| Crystal | Symmetry | Case | Theory | Volume [Å³/atom] | lab value |
|---|---|---|---|---|---|
| α-Si₃N₄ | - | - | DFT-PBE | 10.7 | volume = 10.49 Å³/atom (diffraction) |
| AlCuPt₂ | I-4m2, no. 119 | - | DFT-PBE | 14.4 | - |
| VTa₄C₅ | R-3m, no. 166 | - | DFT-r2SCAN | 10.7 | - |
| PbZrSr₂O₆ | P4/mmm, no. 123 | - | AM05 | 14.8 | - |
| C | R-3m | started as R-3m (form 1) | GFN1-xTB (tight binding) | 8.7 | C (Fd-3m): volume = 5.67 Å³/atom (303 K, diffraction) |
| Cu₃Pt₂Co₃ | P-4m2, no. 115 | - | MACE-MPA-0 (machine-learned potential) | 12.7 | - |
| Ga₃Ir₂La₂Sb₃ | Cm, no. 8 | (001) in-plane biaxial strain of +1% | PET-MAD-S 1.6 (machine-learned potential) | 23.1 | - |
| CsAgO | I4/mmm | at 4 GPa | MACE-MPA-0 (machine-learned potential) | 24.7 | CsAgO (I4/mmm) at ambient pressure: volume = 26.96 Å³/atom (diffraction) |
| ZrTiS₄ | P-3m1, no. 164 | - | PBE+D3(BJ) | 19.9 | - |
| Hf3N4 | Fd-3m | - | DFT-PBE | 13.4 | Hf3N4 (I-43d): volume = 10.75 Å³/atom (diffraction) |
| MoZrN₂ | R-3m, no. 166 | - | DFT-PBE | 11.1 | - |
| Nb₂O₅ | P2/m, no. 10 | - | DFT-PBEsol | 13.7 | Nb2O5 (C2/c): volume = 11.91 Å³/atom (diffraction) |
| AuLa | Pm-3m, no. 221 | - | PET-OMAD-S (machine-learned potential) | 25.9 | - |
| Mg₅CdS₃Te₃ | P3m1, no. 156 | - | DFT (LDA) | 26.9 | - |
| TaN | P6₃mc, no. 186 | - | DFT-PBEsol | 12.8 | TaN (P6/mmm): volume = 11.31 Å³/atom (diffraction) |
| tetragonal MgF₂ | - | under uniaxial strain of -3% in the [100] direction | SevenNet-0 (machine-learned potential) | 11.2 | unstrained MgF2 (P42/mnm): volume = 10.88 Å³/atom (diffraction) |
| ilmenite-type SnMgO₃ | R-3, no. 148 | - | DFT (LDA) | 11.0 | - |
| NbVN2 | P4/mmm | - | MACE-MPA-0 (machine-learned potential) | 9.9 | - |
| Nb₃Cu₂S₆Te | Amm2, no. 38 | - | DFT-PBEsol | 18.0 | - |
| RbCl | Pm-3m, no. 221 | (110) in-plane biaxial strain of +2.4% | RPBE | 37.1 | unstrained RbCl (Fm-3m): volume = 35.63 Å³/atom (diffraction) |
| SnNi₂Pd | Fm-3m, no. 225 | - | PET-OMat-S (machine-learned potential) | 14.1 | - |
| ilmenite-type MgGeO3 | R-3 | at 3 GPa | DFT-PBEsol | 9.6 | MgGeO3 (R-3) at ambient pressure: volume = 9.67 Å³/atom (diffraction) |
| ScGaO3 | Cm | -2.4% biaxial strain in the (010) plane | DFT-r2SCAN | 10.9 | - |
| Mo₅W₃N₈ | C2/m, no. 12 | under uniaxial strain of -2% in the [001] direction | PET-OMat-S (machine-learned potential) | 10.0 | - |